Computed values

AuIn2, (110)-oriented film, thickness: approx. 9 Å by WC → computed band gap 0.0 eV
Ga4Se3S [No. 44], Vac_Se^× (site 1 of 3), cell size N_atoms = 32 by PBE+D3(BJ) → mean outward shift of the defect site's first shell of neighbours -0.087 Å, largest shift of a host atom 0.491 Å
Ge3Si [No. 160] by PBE → lattice constant a 4.013 Å, lattice constant c 19.66 Å
Co [Fm-3m] by PBE → lattice constant a 3.518 Å [measured: a = 3.544 Å (αCo (fcc))]
TiTaCN [No. 160], O_N, 25% O-doped by LDA → density of states within about 0.4 eV of the Fermi level 0.317 states/eV per atom
TiNbRu2 [No. 123], (1 1 0) facet, 6.5 Å thick layer by PBEsol → mean distance to the nearest neighbour 2.623 Å, distance between the film's outermost nuclei 4.519 Å, shortest distance between two atoms 2.567 Å
Mg3ZnO4 [No. 25], N_O (site 4 of 4), substitution level 1/16 by PW91 (remark: doubtful: the moment doesn't fit the electron count, so bands are partly filled on this k-mesh) → net spin moment of the cell 0.732 μB, largest spin moment on one atom 0.299 μB
AlSc2N3 [No. 139] by r²SCAN+rVV10 → computed smallest direct gap 0.778 eV
MgSc2Ga2 [No. 127], Al_Mg, substitution level 1/6 by PBEsol → lattice constant a 7.120 Å, lattice constant c 3.785 Å, mean distance from the doped site to its 4 nearest neighbours 2.830 Å, change in volume per atom -1.069 %
Cd2SeTe [No. 31], (1 0 0) facet, 6.7 Å thick layer by PBEsol+D3(BJ) → electron affinity 3.7 eV
YSeH [No. 187], Bi_Se, substitution level 1/8 by r2SCAN → net spin moment of the cell 0.926 μB, largest spin moment on one atom 0.304 μB
orthorhombic CsPbBr3 [No. 62] by PBE → volume 40 Å³ per atom [measured: volume = 39.66 Å³/atom (293 K, diffraction)]
In2SbBi [No. 99], nanosheet, 1-layer by r2SCAN → work function 4.8 eV
Sn3Ge3H2, sheet by r2SCAN → density of states within about 0.2 eV of the Fermi level 0.049 states/eV per atom
monoclinic GaAlO3 [C2/m], (100) surface, 5.8 Å film by HSE06@PBE → computed band gap 4.9 eV [measured: GaAlO3 (alloy, R-3c): band gap = 6.45 eV (film, XPS energy-loss onset)]
La2Ni2In [No. 127], Vac_In^×, 30 atoms per supercell, pure elements as reference by r2SCAN → formation energy 1.6 eV
Sn4S7Se [No. 160], F_i^×, 24 atoms per supercell, pure elements as reference by PET-MAD-S 1.6 (machine-learned potential) → formation energy -1.5 eV
SnSi2O6 [No. 5], Al_Sn, substitution level 1/4 by PBEsol → net spin moment of the cell 1 μB, largest spin moment on one atom 0.135 μB
Sn3PbS4 [Pm-3m] by PBE → volume 26 Å³ per atom
MgZnSi2O6 [No. 146] by r2SCAN (remark: doubtful: it includes the strain energy of another functional's geometry) → formation energy -2.7 eV per atom
Ti3InO6 [No. 146] by revPBE → net magnetic moment 0.3 μB per atom
InBPSb [P3m1], (11-20) surface, 7.9 Å film by PBE → electron affinity 3.9 eV
ThAl3 [No. 194] by r²SCAN+SOC → density of states within about 0.4 eV of the Fermi level 0.451 states/eV per atom
YPt2Si2 [No. 129], Si_Pt^× (4-fold site), cell size N_atoms = 30 by PBEsol → mean outward shift of the defect site's first shell of neighbours 0.055 Å, largest shift of a host atom 0.058 Å
α-SnO [No. 129] by PBE+D3(BJ) → formation energy -1.4 eV per atom [measured: formation enthalpy = -68.4 kcal/mol (single crystal, 298 K)]
MgMnGe [No. 129], (0 0 1) facet, 19.3 Å thick layer by PBE+D2 → density of states within about 0.2 eV of the Fermi level 0.567 states/eV per atom, largest spin moment on one atom 2.067 μB
hexagonal WSi2, substitutional vanadium impurity at the W site, substitution level 1/9 by PET-OMat-S (machine-learned potential) → substitution energy -0.9 eV
Hf2TiCN2 [Imm2] by MACE-MPA-0 (machine-learned potential) → volume 11 Å³ per atom
NaMoO2 [No. 166], (11-20) facet, 7.1 Å thick layer by r2SCAN → density of states within about 0.2 eV of the Fermi level 0.214 states/eV per atom
Si2Se3S [P1] by PET-MAD-S 1.6+D3(BJ) (machine-learned potential) → volume 27 Å³ per atom
K2AgSb [No. 63] by PBE → volume 35 Å³ per atom [measured: K2AgSb (C2221): volume = 33.97 Å³/atom (diffraction)]
Cd7ZnSe8 [No. 156], Ag_Cd (site 5 of 7), substitution level 1/21 by PBEsol → lattice constant a 4.251 Å, lattice constant c 27.98 Å, mean distance from the doped site to its 4 nearest neighbours 2.572 Å, change in volume per atom -0.496 %